DFT results

compound  space group  case  theory  remark  result  experiment
HfSnS4  P3m1  +2% biaxial strain in the (0001) plane  PBE+D3(BJ)  -  average electron effective mass 0.60 m₀  -
BiVAs2Cl2  P-6m2  -  PBE+D3(BJ)  -  density of states within about 0.2 eV of the Fermi energy 0.774 states/eV per atom; spin polarisation near the Fermi level 55.83 %; maximum local spin moment 0.749 Bohr magnetons  -
platinum silicide  F-43m  -  DFT (PBEsol)  -  density of states within about 0.2 eV of the Fermi energy 0.403 states/eV per atom; average Fermi velocity 9.570 10⁵ m/s; energy relative to the Pnma phase 377.3 meV/atom  -
Pb3Zr2SnO9  Pm  -  MACE-MPA-0 (machine-learned potential)  -  lowest q = 0 optical phonon frequency ν_opt (minus sign if imaginary) -61.55 1/cm  -
wurtzite AlP  P63mc  -  DFT (PBE)  -  atomic volume 20.9 Å3/atom  -
HfPtS4  P2/m  +0.8% uniaxial strain along [001]  PBE+D3(BJ)  -  maximum first-shell Pt–neighbour separation r_max 2.444 Å; mean transverse normal strain -0.187 %  -
CaFeReO6  Pc  -  PBE+U  -  maximum local spin moment 4.300 Bohr magnetons  -
Cs2SnI6  Fm-3m  +2% uniaxial strain along [001]  PET-OMAD-S (machine-learned potential)  -  strain-induced change in total energy 0.558 meV/atom; tension-positive uniaxial stress 0.213 GPa  -
WC-type NbN  P-6m2  -  PW91  -  density of states within about 0.2 eV of the Fermi energy 0.116 states/eV per atom; energy relative to the rock-salt phase -205.8 meV/atom  -
PbLa2ZrO6  R32  -  DFT (PBEsol)  -  formation energy per atom -2.73 eV atom⁻¹  -
AlB2P2As  P3m1  +1% biaxial strain in the (10-10) plane  DFT (PBEsol)  -  density of states within about 0.2 eV of the Fermi energy 0.234 states/eV per atom; strain-induced change in total energy 2.723 meV/atom; average in-plane normal stress (+ tensile, − compressive) 2.856 GPa  -
AgCuHgI4  P222  +2% biaxial strain in the (001) plane  DFT (PBE)  -  strain-induced change in total energy 1.828 meV/atom; average in-plane normal stress (+ tensile, − compressive) 0.402 GPa  -
R-phase BFO  -  +1% uniaxial strain along [0001]  r2SCAN meta-GGA  not the ground state  magnetic moment per atom 1.00 Bohr magnetons per atom  BiFeO3 (perovskite): saturation moment per atom = 0.01 μB (in a saturating field, 5 K, weak ferromagnetism of canted antiferromagnet, epitaxial film, SQUID magnetometry)
FeCoB  Amm2  -  DFT (PBE)  -  magnetic moment per atom 0.97 Bohr magnetons per atom  -
AlB2-type TiB2  P6/mmm  -  DFT (PBEsol)  -  lowest q = 0 optical phonon frequency ν_opt (minus sign if imaginary) 525.7 1/cm  -
anatase-type zirconium dioxide  I41/amd  +1.5% biaxial strain in the (001) plane  DFT (PBEsol)  -  static relative permittivity 17.2  unstrained ZrO2 (phase not stated): static permittivity = 25 (approximate value)
Ge3Si3N8  Pm  +2% uniaxial strain along [001]  HSE06@PBE  -  calculated energy gap 4.46 eV  -
HfTiCN  R3m  -  DFT-LDA  doubtful: it includes the strain energy of another functional's geometry  formation energy per atom -1.59 eV atom⁻¹  -
Ag2MgHfSe4  P-3m1  -  PET-OMat-S (machine-learned potential)  -  elastic constant C44 3.25 GPa; Poisson's ratio νH in the Hill approximation 0.399  -
In2GaAlS6  P-6m2  -  DFT (PBEsol)  -  hole effective mass (harmonic mean over directions) 0.790 m₀  -
Ge3C  C2/m  -  PET-OMat-S (machine-learned potential)  -  formation energy per atom 0.42 eV atom⁻¹  -
CsNaCd8Bi6  Pmmm  +0.75% biaxial strain in the (001) plane  DFT (PBE)  -  a-axis lattice constant 4.945 Å; cell parameter along the b axis 9.854 Å; c-axis length 11.06 Å; mass density 7.111 g cm⁻³; average distance from each atom to its closest neighbor 3.145 Å; shortest Cs–neighbor distance in the first coordination shell 4.013 Å  -
IGZO  R3m  +1.6% biaxial strain in the (0001) plane  DFT (PBE)  -  a-axis lattice constant 3.410 Å; c-axis length 25.71 Å; mass density 6.040 g cm⁻³; average distance from each atom to its closest neighbor 2.014 Å; shortest In–neighbor distance in the first coordination shell 2.228 Å; maximum first-shell In–neighbour separation r_max 2.236 Å  InGaZnO4 (R-3m): density = 6.1 g/cm³ (single crystal, epitaxial film, X-ray reflectivity)
wurtzite magnesia  -  at 4.5 GPa  SCAN  -  hole effective mass (harmonic mean over directions) 0.908 m₀  -
MnFePd  Cm  -  vdW-DF  -  magnetic moment per atom 0.00 Bohr magnetons per atom  -
MgCdSSe  Pmm2  on the lattice of MgZnSSe  HSE06@PBE  -  calculated Eg^dir 2.833 eV  -
HfNb5CN5  P3m1  at 12 GPa  DFT-LDA  -  density of states within about 0.4 eV of the Fermi energy 0.397 states/eV per atom  -
LiNbO3-type ZnGeO3  R3c  +2% biaxial strain in the (10-10) plane  DFT-LDA  -  average electron effective mass 0.22 m₀  -
rutile zinc difluoride  -  +1.5% uniaxial strain along [001]  PBE+D3  -  atomic volume 12.0 Å3/atom  unstrained ZnF2 (P42/mnm): volume = 11.55 Å³/atom (diffraction)
CdZn2O3  I-4m2  -  HSE06@PBE  -  calculated Eg^dir 1.646 eV  -
tungsten(VI) oxide  Cmcm  +2.4% uniaxial strain along [001]  r2SCAN meta-GGA  -  strain-induced change in total energy 9.223 meV/atom; tension-positive uniaxial stress 9.229 GPa  -
CsAgF3  I4/mcm  -2.4% biaxial strain in the (100) plane  PET-OMat-S (machine-learned potential)  -  strain-induced change in total energy 5.177 meV/atom; average in-plane normal stress (+ tensile, − compressive) -1.894 GPa  -